Computed values

compound  space group  case  method  remark  mean atomic volume [Å³/atom]  expt.
SrZn2Al2  P4/mmm  -  optPBE-vdW  -  21.1  -
BaZn3O4  Cmmm  -  r2SCAN  -  15.5  -
NbTi2InB  P4/mmm  -  PBEsol  -  16.0  -
Sr2Ag  I4/mcm  -  r2SCAN  -  38.2  -
ordered RuAl0.5Ga0.5  P4/mmm  -  LDA  -  13.0  -
NbGa  Cmcm  (010)-plane biaxial strain: -0.5%  LDA  -  15.7  -
ordered Ta0.5Nb0.5Cr2  F-43m  -  MACE-MPA-0 (machine-learned potential)  -  14.0  -
Sc2PdAl6  P-3m1  -  optB88-vdW  -  17.8  -
Sn3SiGe4  Amm2  -  TM  -  26.3  -
ordered GaSe0.5S1.5  P1  -  PET-OMAD-S (machine-learned potential)  -  21.7  -
ordered MoAs1.75P0.25  P3m1  -  r2SCAN  -  18.7  -
LaRuGe3  I4mm  -  HSE06  -  19.7  -
ordered Mg0.75Zn0.25O  Pm-3m  uniaxial [111] strain of -4.5%  WC  -  9.3  -
Sr2ZrTiN4  P4mm  -  r2SCAN+SOC  -  15.7  -
Ca4BiTe2Br  I4/mmm  -  r2SCAN  -  32.3  -
NbNi2Si3  Cm  -  r2SCAN  -  14.0  -
Y3ScO  Pm-3m  -  r2SCAN  -  23.2  -
PbSnSe2  Pmmn  -  r2SCAN+rVV10+SOC  -  27.6  -
Zr2RuSi2  Immm  uniaxial [001] strain of -1%  r2SCAN+SOC  -  16.6  -
Ca3GeO  Imma  (001)-plane biaxial strain: +1.5%  r2SCAN+D3(BJ)  -  21.0  unstrained Ca3GeO (Pm-3m): volume = 21.14 Å³/atom (diffraction)
Ru2Ni2GeSi  P4mm  -  r2SCAN  -  12.7  -
Cd2HgSnS4  Pmm2  -  r2SCAN0+SOC  -  27.1  -
Ti6TaMoGe4  C2/m  -  r2SCAN  -  15.7  -
Hf2Cl4IBr3  P1  -  PET-OMat-S+D3(BJ) (machine-learned potential)  -  31.4  -
LuMnNiGe2  I-4m2  -  HSE06  doubtful  16.8  -
MgY2Al  Fm-3m  -  SG4  -  24.3  -
Cu3AsS4  P-43m  +1% uniaxial strain along [110]  HISS  -  18.3  unstrained Cu3AsS4 (Pmn21): volume = 18.37 Å³/atom (diffraction)
CsVOBrCl3  P1  (100)-plane biaxial strain: -2%  PBEsol  -  27.6  -
PtPdAl2  Fm-3m  -  r2SCAN-L  -  14.4  -
Sr2SnO4  Cmce  -  r2SCAN  -  14.9  -
Ta3Mn  Cmmm  -  PET-OMat-S (machine-learned potential)  -  16.5  -
Ba2FeGa  R3m  -  r2SCAN  -  38.9  -